Computed values

According to HSE06@PBE, rhombohedral YGa₃O₆ (No. 146) (biaxial ε_∥ = -3%, (0001) plane) has a calculated smallest direct gap of 4.672 eV. According to optB88-vdW, galena (PbS) (Fm-3m) has a calculated smallest direct gap of 0.649 eV. Experiment gives it a smallest direct gap of 0.41 eV (rocksalt, 300 K). At the HSE06@PBE level, GeHf2N4 (P21/m) shows a calculated smallest direct gap of 2.650 eV. At the HSE06@PBE level, trigonal Ga₅AlPAs₅ (No. 156) ([11̄00] axis strained uniaxially by +0.5%) shows a calculated smallest direct gap of 1.169 eV. According to HSE06 hybrid DFT, Sc2GaAlO6 (P-6m2) has a calculated smallest direct gap of 5.394 eV. According to vdW-DF-cx, rhombohedral BTO (biaxial ε_∥ = -1.2%, (0001) plane) has a calculated smallest direct gap of 2.331 eV. As measured, unstrained BaTiO3 (tetragonal, P4mm) has a smallest direct gap of 3.05 eV (single crystal, 298 K, from k^2 extrapolation, optical absorption edge). At the r2SCAN meta-GGA level, Ga6AlP3As4 (R3m) (-1.5% uniaxial strain along [11-20]) shows a calculated smallest direct gap of 1.331 eV. At the HSE06@PBE level, monoclinic In₆Te₂Se₃S (No. 8) shows a calculated smallest direct gap of 1.009 eV. At the GGA-PBEsol level, Fe2Si3 (P-4c2) shows a calculated smallest direct gap of 0.202 eV. According to GW (G0W0 from PBE), tetragonal PTO has a calculated smallest direct gap of 3.816 eV. According to PBE0@PBE, monoclinic SrGa₂O₄ (strontium gallate) (No. 9) has a calculated smallest direct gap of 5.428 eV. At the GGA-PBE level, trigonal In₃AlB₂N₆ (No. 157) shows a calculated smallest direct gap of 0.755 eV. At the HSEsol level, a sheet of InS (on the lattice of InSe) shows a calculated smallest direct gap of 2.183 eV. According to GW (G0W0 from PBEsol), cubic TiSi₃Ge₄ (No. 215) has a calculated smallest direct gap of 0.835 eV. At the GGA-PBE level, tetragonal BaHI (barium hydride iodide) (No. 129) (shear strain of +3.38% between the [100] and [001] directions) shows a calculated smallest direct gap of 2.428 eV. At the GGA-PBEsol level, rhombohedral ScBi₂AlO₆ (No. 146) shows a calculated smallest direct gap of 2.937 eV. According to GGA-PBE, Ba2PSbO6 (Fm-3m) has a calculated smallest direct gap of 2.593 eV. At the r2SCAN meta-GGA level, 6H-SiC (P63mc) shows a calculated smallest direct gap of 3.577 eV. In the lab, SiC (cubic, F-43m) shows a smallest direct gap of 6.0 eV (300 K). According to HSE06 hybrid DFT, a sheet of ZnGa2O4 has a calculated smallest direct gap of 2.321 eV. According to GGA-PBE, orthorhombic TiSn₃O₈ (No. 71) ([100] axis strained uniaxially by -4.5%) has a calculated smallest direct gap of 1.956 eV. According to r²SCAN+D4, rhombohedral InGaAl₂P₄ (No. 160) (-3% (0001) biaxial strain, out-of-plane dimension fixed) has a calculated smallest direct gap of 2.014 eV. According to PBE0@PBE, Ag2Se (Pn-3m) has a calculated smallest direct gap of 3.335 eV. In the lab, Ag2Se (β, orthorhombic, P212121) shows a band gap of 0.15 eV (bulk). According to PW91, monoclinic GaAlN₂ (No. 6) (biaxial ε_∥ = -0.75%, (100) plane) has a calculated smallest direct gap of 2.487 eV. At the GGA-PBE level, trigonal Zn₈S₄Se₃Te (No. 156) shows a calculated smallest direct gap of 0.175 eV. At the GGA-PBE level, tetragonal YH₂F (No. 123) shows a calculated smallest direct gap of 2.591 eV. According to GW (G0W0 from PBE), rhombohedral CsCdAs₃O₆ (No. 146) has a calculated smallest direct gap of 4.375 eV. According to PBE0@PBE, rhombohedral Cs₆OCl₄ (No. 167) ([112̄0] axis strained uniaxially by +0.8%) has a calculated smallest direct gap of 4.450 eV. At the GGA-PBE level, monoclinic Sc₂InAlN₄ (No. 10) shows a calculated smallest direct gap of 1.501 eV. At the HSE06@PBE level, monoclinic PbGe₃S₄ (No. 8) shows a calculated smallest direct gap of 1.722 eV. According to PBE0, hexagonal Mg₄AsCl₅ (No. 189) has a calculated smallest direct gap of 4.286 eV. According to AM05, ideal β-cristobalite germania (No. 227) has a calculated smallest direct gap of 2.123 eV. In experiments on GeO2 (rutile, P42/mnm), the band gap is 4.68 eV. At the HSE06@PBE level, rhombohedral Ga₂TeSe (No. 160) shows a calculated smallest direct gap of 0.725 eV. Measurements on GaTe0.5Se0.5 (alloy, monoclinic, C2/m) find a band gap of 1.8 eV (nanostructure, photoluminescence).